DFT results

[PBEsol] Zr3ScAg4 (I4mm, no. 107): atomic volume = 19.3 Å^3/atom
[PET-OMat-S (machine-learned potential)] BaAg2Al3 (P6/mmm, no. 191): modulus of rigidity (Hill average) = 35.31 GPa, aggregate Young's modulus Y (VRH) = 89.08 GPa, elastic tensor component C11 = 95.75 GPa, elastic tensor component C12 = 36.97 GPa, elastic tensor component C13 = 44.13 GPa, elastic tensor component C33 = 124.2 GPa
[SG4] Rb2Zn2H4ClF (I4/mmm, no. 139): atomic volume = 15.1 Å^3/atom
[B1WC] ordered K0.5Na0.5TaO3 (Fm-3m, no. 225): theoretical bandgap = 3.48 eV
[LDA (VWN)] NaK2OCl (P4/mbm): theoretical bandgap = 1.24 eV
[PBEsol] Hg3Zn2Te5 (I-4m2), +2.4% uniaxial strain along [001], other dimensions held: theoretical bandgap = 0.00 eV
[r2SCAN] Ti4TaNbMo6 (Cm): density = 8.906 g cm⁻³, average nearest-neighbor distance ⟨d_NN⟩ = 2.713 angstrom, unit cell dimension a = 8.756 angstrom, b = 6.407 angstrom, lattice constant c = 7.257 angstrom, lattice angle β of the conventional cell = 107.5 degrees
[r²SCAN+D3(BJ)] cinnabar (HgS) (P3221), -4.5% biaxial strain in the (10-10) plane: atomic volume = 23.0 Å^3/atom [expt.: unstrained HgS (P3221): volume = 23.55 Å³/atom (diffraction)]
[PET-OMat-S (machine-learned potential)] GaAl2N2As (I-4m2, no. 119): heat of formation = -0.54 eV/atom
[r2SCAN] CsRbSn2O3 (R-3m, no. 166), at 6 GPa (remark: without LO-TO splitting): ω_max(Γ) = 748 1/cm
[r²SCAN+SOC] ordered Ta4Al0.5Ga0.5Ge (P422, no. 89), +2.4% biaxial strain in the (001) plane: theoretical bandgap = 0.00 eV
[BEEF-vdW] GeInSbSe (P3m1, no. 156): modulus of rigidity (Hill average) = 11.39 GPa, aggregate Young's modulus Y (VRH) = 27.47 GPa, elastic tensor component C11 = 64.98 GPa, elastic tensor component C12 = 14.99 GPa, elastic tensor component C13 = 8.73 GPa